Simulation summary

YCu6Ga6 [C2/m], neutral Cu vacancy (site 2 of 2), 26-atom cell by r2SCAN+SOC => density of states within about 0.4 eV of the Fermi energy 0.267 states/eV per atom
La2Pd3NiGa2 [P3m1, #156], Hf dopant on a La site (Hf(La)) (14-fold site), sublattice concentration 1/8 by r²SCAN => density of states within about 0.4 eV of the Fermi energy 0.554 states/eV per atom
Ti5Se4 [I4/m], Ce substituting for Ti (12-fold site), 1 in 15 by LDA => density of states within about 0.4 eV of the Fermi energy 0.762 states/eV per atom
SrNiGe2 [P2/m, #10], neutral Ni self-interstitial (Ni(i)), 32 atoms per supercell by r2SCAN+rVV10 => density of states within about 0.4 eV of the Fermi energy 0.412 states/eV per atom
Mo6SnSe8 [R-3, #148] by PBEsol => density of states within about 0.4 eV of the Fermi energy 0.485 states/eV per atom
WB4 [P63/mmc, #194], neutral W vacancy (V(W)), 40 atoms per supercell by BEEF-vdW => density of states within about 0.4 eV of the Fermi energy 0.216 states/eV per atom
L12 Ni3Al by LDA => density of states within about 0.4 eV of the Fermi energy 1.072 states/eV per atom, spin polarisation in the vicinity of the Fermi level -13.58 %, max. atomic spin moment ms 0.159 Bohr magnetons; vs experiment: ordered moment = 0.075 μB (cubic Cu3Au type (L1_2), for Ni, magnetisation)
CeNi4B [P6/mmm, #191] by r²SCAN => density of states within about 0.4 eV of the Fermi energy 1.131 states/eV per atom
hcp Fe [P63/mmc], Pt substituting for Fe, 1 in 36 by r²SCAN => density of states within about 0.4 eV of the Fermi energy 0.924 states/eV per atom, spin polarisation in the vicinity of the Fermi level -71.06 %, cell spin magnetic moment 96.57 Bohr magnetons, max. atomic spin moment ms 2.906 Bohr magnetons
Sc8C3N [R-3m, #166] by N12 => density of states within about 0.4 eV of the Fermi energy 0.768 states/eV per atom
Ti2CSi [P63/mmc], neutral C-on-Si antisite, 32-atom cell by PBEsol => density of states within about 0.4 eV of the Fermi energy 0.402 states/eV per atom
Sr2Pt3Zn4In [C222, #21] by PBEsol => density of states within about 0.4 eV of the Fermi energy 0.399 states/eV per atom
VMo2S4 [P-1, #2], Cr dopant on a Mo site (Cr(Mo)), sublattice concentration 1/8 by PBEsol (remark: doubtful: the cells may differ in a second way, such as a distortion that only some of them made, so their differences needn't come from the stated change) => density of states within about 0.4 eV of the Fermi energy 0.527 states/eV per atom, max. atomic spin moment ms 1.385 Bohr magnetons
rhombohedral Bi [R-3m, #166], substitutional Sb impurity (Sb(Bi)), sublattice concentration 1/32 by LAK (remark: doubtful) => density of states within about 0.4 eV of the Fermi energy 0.122 states/eV per atom
MgSc2Hf [P4/mmm, #123], neutral Mg-on-Sc antisite defect (Mg(Sc)), 48 atoms per supercell by PBEsol => density of states within about 0.4 eV of the Fermi energy 1.041 states/eV per atom
Nb4WSe10 [Cm, #8], neutral Se vacancy (V(Se)) (site 3 of 10), 45 atoms per supercell by GFN1-xTB (tight binding) (remark: doubtful: it relaxed to a cell whose proportions differ from the given one's by over 8%) => density of states within about 0.4 eV of the Fermi energy 0.938 states/eV per atom